DFT results

crystal & space group & case & theory & remark & result & expt. \\
\hline
GaN & - & - & DFT (PBEsol) & - & volume per atom 11.4 A^3/atom & volume 11.52 Å³/atom (diffraction) \\
RuCoAl2 & P4/mmm & on the lattice of RuRhAl2 & DFT (PBEsol) & - & mean nearest-neighbour (NN) spacing 2.573 Å; mean bond length between the Co site and its 8 nearest neighbours 2.573 Å & - \\
PbBeS$_2$ & R3m & - & MACE-MPA-0 (machine-learned potential) & without LO-TO splitting & highest optical phonon frequency at Γ 427 cm⁻¹ & - \\
wurtzite SiGe & P63mc & - & DFT (PBEsol) & - & theoretical bandgap energy 0.34 eV & Si0.5Ge0.5 (alloy, amorphous): optical gap 1.45 eV (film, hydrogenated a-Si,Ge:H, about 50 at.% Ge, glow discharge, Tauc plot) \\
Al$_3$P$_2$As & Imm2 & +1% uniaxial deformation along [001] & PET-OMAD-S (machine-learned potential) & - & E$_{strained}$ − E$_{unstrained}$ 0.472 meV/atom; σ (uniaxial, tension positive) 0.727 GPa & - \\
Ba$_2$Hf$_2$As$_3$Br$_3$ & P$\bar{6}$m2 & in the unit cell of Ba$_2$Hf$_2$P$_3$Br$_3$ & DFT (PBEsol) & - & electronic density of states near the Fermi level (within about 0.2 eV) 0.326 states/eV per atom & - \\
GeSe & - & two-dimensional crystal & DFT (PBEsol) & doubtful & average electron effective mass 0.20 m0 & - \\
MgCd2ZnO4 & P3m1 & +1.2% biaxial strain in the (10-10) plane & DFT (PBEsol) & - & E$_{strained}$ − E$_{unstrained}$ 1.627 meV/atom; mean in-plane stress σ$_∥$ (positive = tensile) 1.767 GPa & - \\